* Bi2Al8O15 in C2/c: HSE06 theoretical band-gap energy 3.5 eV
* Mg2Pt6B in Fm-3m: r²SCAN, harmonic lowest zone-centre optical mode frequency calculated with r2SCAN (negative if imaginary) 61 cm^-1, highest Γ-point phonon frequency without LO-TO splitting (r2SCAN) 619 cm^-1, lowest r2SCAN vibrational frequency among modes that double the unit cell (negative for an imaginary mode) 60 cm^-1, most negative vibrational frequency with the r2SCAN meta-GGA (0 if all frequencies are real) 0 cm^-1, phonon cutoff frequency from r2SCAN 631 cm^-1, mean vibrational frequency from the r²SCAN functional 195 cm^-1
* NaLiCu2Si4O12 in No. 12: r²SCAN+U calculated density 3.38 g/cm^3, signed distance to the hull of all other phases (positive above) 60 meV per atom
* Sr2BN2F in No. 62: an estimate of Ce³⁺'s light (r²SCAN+U ΔSCF and a learned potential's force constants) estimated Stokes shift for trivalent cerium 0.32 eV, predicted full width at half maximum of each of the two Ce³⁺ emission sub-bands at 300 K 232 meV
* CsHf3N4 in No. 187: r²SCAN theoretical band-gap energy 0.0 eV
* CePa3C4 in No. 123: r²SCAN+rVV10 calculated density 11.05 g/cm^3, signed distance to the hull of all other phases (positive above) 31 meV per atom, E_coh per atom 7.45 eV per atom, electronic density of states at the Fermi level N(EF) 1.03 per eV per atom
* Zn19Hf3Zr16NbN40 in No. 8, interstitial hydrogen atom (H_i): r²SCAN binding energy of an extra hydrogen atom to the host lattice 1.93 eV, ΔV on adding one H atom 0.8 Å³
* Re3CO in P-3m1: r²SCAN calculated density 16.37 g/cm^3, signed distance to the hull of all other phases (positive above) 11 meV per atom, E_coh per atom 7.15 eV per atom, electronic density of states at the Fermi level N(EF) 0.11 per eV per atom
* AcInGe in No. 63, (001) face: r²SCAN surface energy γ 0.5 J m-2
* Mg3Pt3Ru4Ir2O24 in No. 71: r²SCAN theoretical band-gap energy 0.1 eV
* RaLa2O4 in No. 62: r²SCAN incompressibility 94 GPa
* CsY2AsS2 in P-3m1: r²SCAN total magnetic moment per atom 0.0 μ_B/atom
* FeGa4 in No. 123: r²SCAN maximum local moment m_max 1.99 μ_B, magnetisation μ0M 0.00 T, absolute value of the spin polarization at EF 0.00 %, ferromagnetic stabilization energy relative to the lowest competing magnetic order -105 meV per magnetic atom
* NdCdAsO in R-3m: r²SCAN formation energy from the elements -1.9 eV per atom
* RbKPdTeO5 in No. 11: r²SCAN (remark: with most of the surface rearranged) degree of flatness of the equilibrium particle shape 1.27, dominant facet family's share of the equilibrium crystal shape (ECS) area 42 %, mean surface energy of the equilibrium morphology 0.57 J m-2, formation energy ΔEf for a 5 nm crystallite -1.249 eV per atom
* MnRh2ZnSb in No. 129: r²SCAN (remark: the magnetic order is undecided) maximum local moment m_max 4.15 μ_B, magnetisation μ0M 0.66 T, absolute value of the spin polarization at EF 13 %, ferromagnetic stabilization energy relative to the lowest competing magnetic order -0.9 meV per magnetic atom
* Ta2MoS6 in No. 193: r²SCAN formation energy from the elements -1.1 eV per atom
* CuCrO4 in No. 63, neutral oxygen monovacancy (V_O), O-rich: r²SCAN formation energy E_f 2.3 eV
* B2 FeCo in No. 221: r²SCAN shear modulus 118 GPa, tensile modulus 297 GPa
* Nb5V7O30 in No. 3: HSE06 theoretical band-gap energy 3.1 eV
* Sc5Ge4 in No. 92, interstitial helium atom (He_i): r²SCAN binding energy of an extra helium atom to the host lattice -1.66 eV, ΔV on adding one He atom 5.2 Å³, ΔM_tot of the cell on adding one He atom 0.00 μ_B
* double perovskite Ca3WO6: G0W0 from r²SCAN theoretical G0W0 band gap 5.30 eV [measured: band gap = 3.6 eV (powder, diffuse reflectance)]
* AgTa2O6 in No. 60: HSE06 theoretical band-gap energy 2.2 eV
* CuZn6Be6SnS14 in No. 146: r²SCANh formation energy from the elements -0.9 eV per atom